Co3(BO3)2 (space group R3c) by r2SCAN+U => magnetization M 0.00 μ_B/atom
rhombohedral PtBi2I (platinum bismuth iodide) (space group R-3m), spin polarisation off by r2SCAN meta-GGA => ρ 10.02 g cm⁻³, cohesive energy of the solid 3.19 eV atom⁻¹, density of states at the Fermi level 0.43 per eV per atom
tetragonal LaPdSi (lanthanum palladium silicide) (space group I4_1md) by r2SCAN meta-GGA => E_form -0.99 eV atom⁻¹
monoclinic AcPtH5 (actinium platinum hydride) (space group P2_1) by r2SCAN meta-GGA => E_form -0.55 eV atom⁻¹
hexagonal Ba5As3H (space group P6_3/mcm) by r2SCAN+rVV10 => atomic volume 32.0 A^3/atom
Ca2VN3 (space group Cmcm) by r2SCAN meta-GGA => atomic volume 13.0 A^3/atom; vs expt.: Ca2VN3 (C2/c): volume = 14.09 Å³/atom (293 K, diffraction)
rhombohedral BiScS3 (bismuth scandium sulfide) (space group R3c) by r2SCAN meta-GGA => calculated E_gap 1.90 eV
tetragonal Cu2PO4 (space group I-42m) by vdW-DF3-opt2 => mean discharge potential against lithium with a lower cut-off of 1.5 V 3.42 V, specific capacity for lithium down to 1.5 V 362 mAh/g, proportion of total capacity available from complete Cu reduction 100 %